Simulation summary

compound & symmetry & system & functional & remark & result & observed \\
\hline
Y$_3$BiO$_4$Cl$_4$ & - & 2D sheet & RPBE & doubtful: it includes the strain energy of another functional's geometry & formation energy -2.5 eV per atom & - \\
BiSb$_3$Se$_2$Te$_4$ & Pm & 2D sheet, 2 layers & PBEsol+D3 & - & ionization energy 4.9 eV & - \\
cadmium(II) selenide (CdSe) & - & (110) surface slab, about 13 Å thick & HSE06@PBE & - & theoretical smallest direct gap 1.807 eV & - \\
ordered W$_{0.5}$Mo$_{0.5}$Se$_{1.5}$Te$_{0.5}$ & Pmn2$_1$ & - & PET-OMat-S+D3(BJ) (machine-learned potential) & - & lowest optical phonon at the zone centre (negative if imaginary) 23.61 cm⁻¹ & - \\
actinium mononitride (AcN) & P6$_3$mc & (10-10)-oriented surface, 14.7 Å film & GGA-PBEsol & - & theoretical band gap 0.0 eV & - \\
Hf$_2$NbZr$_3$C$_3$N$_3$ & P31m & - & RPBE & doubtful: it includes the strain energy of another functional's geometry & formation energy -1.1 eV per atom & - \\
MgZn$_2$O$_3$ & Cm & $\mathrm{Ni_{Zn}}$ (site 2 of 4), 1 in 12 & GGA-PBE & - & lattice constant a 11.91 Å; lattice constant b 3.286 Å; lattice constant c 7.737 Å; mean distance from the doped site to its 4 nearest neighbours 1.997 Å; change in volume per atom -0.117 % & - \\
(11-20) hexagonal cadmium monosulfide surface & - & 10.3 Å film & HSE & - & ionization energy 6.7 eV & CdS (P63mc): ionisation energy = 7.26 eV (photoemission) \\
Ta$_2$NbSi$_6$ & C222 & $\mathrm{Ta_{Si}}^{0}$ (next to 3 Nb, 9 Si and 2 Ta), 36-atom cell, from the pure elements & PET-OMat-S (machine-learned potential) & - & formation energy 1.8 eV & - \\
Pt2Pd2GeSi3 & Pm & Ga substituting for Si (site 2 of 3), 16.7% Ga & GGA-PBEsol & - & density of states within about 0.4 eV of the Fermi level 0.240 states/eV per atom & - \\
Bi3SbSe2Te4 & Cm & - & PBE+D3(BJ) & - & mean spacing of the layers 9.795 Å & - \\
KAu$_4$Sn$_2$ & I4/mcm & $\mathrm{La_{K}}$, 1 in 4 & r²SCAN & - & lattice constant a 8.813 Å; lattice constant c 8.433 Å; mean distance from the doped site to its 8 nearest neighbours 3.282 Å; change in volume per atom -1.759 % & - \\